When TiAl3 [I4/mmm, #139] is calculated with OFR2, the D(E) averaged from about 0.4 eV below to about 0.4 eV above EF is 0.377 states/eV per atom.
We ran r2SCAN meta-GGA on Y3Ru2Al9 [Immm, #71] and found that its D(E) averaged from about 0.4 eV below to about 0.4 eV above EF is 0.381 states/eV per atom.
We ran r2SCAN meta-GGA on Mg substituting for Ge in cristobalite-like GeSe2 [I-42d] (10% Mg) (remark: doubtful: the cell's symmetry or starting geometry may have kept it from a lower structure) and found that its net μ_spin per cell is 2 Bohr magnetons and its maximum spin magnetic moment on a single atom is 0.190 Bohr magnetons.
We ran optPBE-vdW on a 2D sheet of Ca2MnBr6 [C2/m, #12] (1 layer thick) and found that its E_vac − E_CBM is 4.56 eV.
When the neutral V_Cd defect (site 5 of 6) in Cd6HgTe7 [R3m, #160] (vs. pure elements, 42 atoms/cell) is calculated with HSE06 hybrid DFT (remark: doubtful: it includes the strain energy of another functional's geometry), the formation enthalpy is 3.49 eV.
When Ga3Al4P7 [Imm2, #44] is calculated with WC, the calculated maximum gap around the Fermi energy is 1.362 eV and the calculated HOMO-LUMO energy gap ΔEHL is 1.362 eV.
When the neutral Zn_Sr defect in SrZn2InGa [I4mm, #107] (25-site supercell) is calculated with HISS, the D(E) averaged from about 0.4 eV below to about 0.4 eV above EF is 0.292 states/eV per atom.
When the (10-10) surface of alpha-NiS [P63/mmc] (11.8 Å film) is calculated with DFT-LDA, the D(E) averaged from about 0.2 eV below to about 0.2 eV above EF is 0.669 states/eV per atom.
We ran SG4 on the (11-20) surface of AgSnBi [R-3m] (9.0 Å film) and found that its work function φ is 4.21 eV.
We ran HSE06 hybrid DFT on Mo7Ag [P4/mmm, #123] and found that its D(E) averaged from about 0.4 eV below to about 0.4 eV above EF is 0.642 states/eV per atom.
We ran HSE06 hybrid DFT on TiMoAl2 [Imm2, #44] and found that its avg. Fermi velocity vF is 3.694 10⁵ m/s.
We ran HSE06 hybrid DFT on the Ti_Sc defect in MgScCrS4 [Imma, #74] (1 out of 4) and found that its calculated HOMO-LUMO energy gap ΔEHL is 1.648 eV, its net μ_spin per cell is 13 Bohr magnetons and its maximum spin magnetic moment on a single atom is 2.991 Bohr magnetons.
When Ba3CaIr2O9 [P-3m1] is calculated with DFT-LDA, the D(E) averaged from about 0.4 eV below to about 0.4 eV above EF is 0.590 states/eV per atom, the degree of spin polarisation around EF is -1.10 % and the maximum spin magnetic moment on a single atom is 0.510 Bohr magnetons.
We ran DFT-LDA on Ta4Mo5 [I4/mmm, #139] and found that its D(E) averaged from about 0.4 eV below to about 0.4 eV above EF is 0.683 states/eV per atom.
When the (100) surface plane of B2NP [P-4m2, #115] (film 7.2 angstroms in thickness) is calculated with r2SCAN meta-GGA, the calculated min. direct gap is 0.858 eV.
We ran r2SCAN meta-GGA on the La_Sr defect in SrCuO2 [Cmcm, #63] (1 out of 8) (remark: doubtful) and found that its substitution energy is -1.50 eV.
We ran HSE06 hybrid DFT on the neutral Te_Hg defect (site 2 of 2) in Cd3Hg2Te5 [Cm, #8] (vs. pure elements, 30 atoms/cell) (remark: doubtful: it includes the strain energy of another functional's geometry) and found that its formation enthalpy is 1.93 eV.
When RbKNaSb [P-3m1] is calculated with DFT (PBEsol), the lowest ω_opt(Γ) (< 0 if imaginary) is 38.16 cm-1.
Measurements on undoped CuAlTe2 (I-42d) find a band gap of 2.06 eV. When the Na_Al defect in chalcopyrite CuAlTe2 (1 out of 8) is calculated with DFT (PBEsol), the calculated maximum gap around the Fermi energy is 1.003 eV and the calculated HOMO-LUMO energy gap ΔEHL is 0.000 eV.
When Rb2Co2NiS4 [Fmmm, #69] is calculated with r2SCAN+rVV10, the ΔHf is -0.88 eV/atom.
When the Mg_Sr defect in tetragonal SrHfO3 (1 out of 6) is calculated with r2SCAN meta-GGA (remark: doubtful: the cell's symmetry or starting geometry may have kept it from a lower structure), the substitution energy is 3.03 eV.
We ran HSE06 hybrid DFT on the (110) surface plane of RhCo [I4_1/amd, #141] (film 6.4 angstroms in thickness) and found that its work function φ is 4.45 eV.
We ran GW (G0W0 from r2SCAN) on the Se_Te defect (site 1 of 2) in BaCu2Te2 [Pnma, #62] (1 out of 16) and found that its calculated maximum gap around the Fermi energy is 1.017 eV and its calculated HOMO-LUMO energy gap ΔEHL is 1.017 eV.
We ran r2SCAN meta-GGA on the neutral V_In defect (site 4 of 5) in In7AlAs8 [Pmm2, #25] (32-site supercell) and found that its average outward movement of the atoms coordinating the defect site is -0.240 Å and its maximum host-atom displacement is 0.394 Å.